Calculated properties

FeAcLiH$_{6}$ [P3m1] was studied in PET-OMat-S (machine-learned potential), where its shear modulus (Hill average) equals 24.67 GPa, its Young's modulus (Hill average) equals 65.22 GPa, its elastic constant C11 equals 104.0 GPa, its elastic constant C12 equals 46.09 GPa, its elastic constant C13 equals 35.49 GPa and its elastic constant C33 equals 106.4 GPa.

potassium cyanide [R3m] (at 20 GPa) was studied in TM, where its hole mass (harmonic mean over directions) equals 2.605 m_e.

B$_{4}$NP$_{2}$As [P3m1] was studied in DFT-PBEsol, where its shear modulus (Hill average) equals 69.05 GPa, its Young's modulus (Hill average) equals 183.3 GPa, its elastic constant C11 equals 280.9 GPa, its elastic constant C12 equals 174.1 GPa, its elastic constant C13 equals 45.46 GPa and its elastic constant C33 equals 506.8 GPa.

Within PBEsol+D3(BJ), Li2S [Pnma] is found to have a shear modulus (Hill average) of 30.86 GPa, a Young's modulus (Hill average) of 76.78 GPa, an energy relative to the Fm-3m structure of 24.29 meV/atom, a Poisson's ratio (Hill average) of 0.244 and a longitudinal speed of sound in a polycrystal of 6.936 km/s.

Within DFT-r2SCAN, Co$_{8}$WTiTa$_{2}$ [P$\bar{4}$m2] is found to have a volume of 12.6 Å³ per atom.

VHf$_{2}$Se$_{6}$ [C2/m] was studied in DFT (LDA) (remark: doubtful: it includes the strain energy of another functional's geometry), where its formation energy equals -1.09 eV per atom.

Within HSE06+D3, C4H10N4O2 [P21/c] (+5.4% shear strain between [010] and [001]) is found to have a calculated band gap of 5.75 eV.

Within DFT (LDA), WSe2 [P-6m2] (at 4 GPa) is found to have a mean electron effective mass of 0.45 electron masses.

Within DFT-r2SCAN, Ni$_{2}$CoGe$_{4}$ [R$\bar{3}$m] is found to have a density of states within about 0.2 eV of the Fermi level of 0.400 states/eV per atom.

Within HSE06+D3(BJ), C$_{4}$Cl$_{3}$CoO$_{4}$Ge [R3] (at 0.5 GPa) is found to have a calculated band gap of 4.62 eV.

ScHf3Co8 [R3m] was studied in DFT-r2SCAN, where its volume equals 13.1 Å³ per atom.

Within DFT-PBE, hexagonal GaMn6TmGe5 [P6mm] is found to have a lattice constant a of 5.162 Å and a lattice constant c of 8.143 Å.

Within DFT-PBEsol, Ni$_{3}$PdRh$_{3}$Fe$_{7}$ [P4mm] is found to have a density of states within about 0.4 eV of the Fermi level of 1.067 states/eV per atom, a spin polarisation near the Fermi level of -13.48 % and a largest spin moment on one atom of 2.790 μB.

Within DFT (LDA), Cu$_{3}$Ir [C2/m] (+2% biaxial strain in the (001) plane) is found to have a calculated band gap of 0.00 eV.

Within DFT-PBEsol, Ti4CoSe8 [C2/m] is found to have a net magnetic moment of 0.07 μB per atom.

Within DFT-HSE06, Ga$_{2}$CuTi$_{6}$ [P$\bar{6}$2m] is found to have a calculated band gap of 0.00 eV.

Al$_{4}$Cu$_{2}$NiRh [Imm2] was studied in DFT-r2SCAN, where its density equals 6.477 g/cm³, its mean distance to the nearest neighbour equals 2.530 Å, its lattice constant a equals 5.869 Å, its lattice constant b equals 5.883 Å and its lattice constant c equals 11.78 Å.

Within r2SCAN+rVV10, Bi$_{8}$Se$_{3}$ [R$\bar{3}$m] is found to have a formation energy of -0.19 eV per atom.

Within DFT (LDA), MnN2Se2 [P-3m1] is found to have a net magnetic moment of 0.56 μB per atom.

Within AM05, LiRuPb2O6 [R3] is found to have a net magnetic moment of 0.08 μB per atom.

MgTiAg4 [Cmmm] (-1.5% uniaxial strain along [100]) was studied in DFT-HSE06, where its calculated band gap equals 0.00 eV.

Al$_{5}$Pt$_{2}$Ir$_{3}$ [P4/mmm] (-1% biaxial strain in the (001) plane) was studied in DFT-r2SCAN, where its volume equals 13.8 Å³ per atom.

Within PET-OMat-S (machine-learned potential), In$_{4}$HgSb$_{4}$Se [R3m] (+0.8% uniaxial strain along [11-20]) is found to have an energy relative to the unstrained cell of 0.292 meV/atom and a uniaxial stress, positive in tension of 0.347 GPa.

Within BEEF-vdW, L12 Ir$_{3}$Zr (at 2 GPa) is found to have a volume of 15.7 Å³ per atom. As measured, Ir3Zr (Pm-3m) at ambient pressure has a volume of 15.33 Å³/atom (diffraction).

Within DFT-HSE06, Co$_{2}$B$_{3}$ [P6$_{3}$/mmc] (on the lattice of Ru2B3) is found to have a density of states within about 0.2 eV of the Fermi level of 0.495 states/eV per atom.

Within MACE-MPA-0 (machine-learned potential), Al$_{4}$PtCo$_{2}$ [R$\bar{3}$m] is found to have a formation energy of -0.63 eV per atom.

ordered Hg$_{0.75}$Zn$_{0.25}$S [P$\bar{4}$3m] (P-43m order) was studied in DFT-r2SCAN, where its volume equals 24.3 Å³ per atom.

Within rev-vdW-DF2, TiMo2Se6 [P3m1] (+1.8% shear strain between [1-100] and [11-20]) (remark: doubtful: the average over energy may be far from the value at the Fermi level itself, and can even change the other way) is found to have a density of states within about 0.2 eV of the Fermi level of 0.192 states/eV per atom.

Within PET-MAD-S 1.6 (machine-learned potential), PtCs$_{2}$F$_{5}$ [P4/mmm] is found to have an elastic constant C44 of 10.77 GPa, a Poisson's ratio (Hill average) of 0.274, a longitudinal speed of sound in a polycrystal of 2.758 km/s, a transverse speed of sound in a polycrystal of 1.538 km/s and an elastic Debye temperature of 181.4 K.

Within DFT-r2SCAN, ordered Mg$_{0.5}$Zn$_{0.5}$SnSb$_{2}$ [I$\bar{4}$] is found to have a calculated band gap of 0.41 eV.

ZnSnEu$_{3}$Te$_{5}$ [R3m] (-1.5% biaxial strain in the (0001) plane) was studied in DFT-PBEsol, where its net magnetic moment equals 2.10 μB per atom.

Within DFT-PBEsol, La2STeH2 [P-3m1] (+1% uniaxial strain along [1-100]) (remark: doubtful) is found to have a hole mass (harmonic mean over directions) of 0.626 m_e.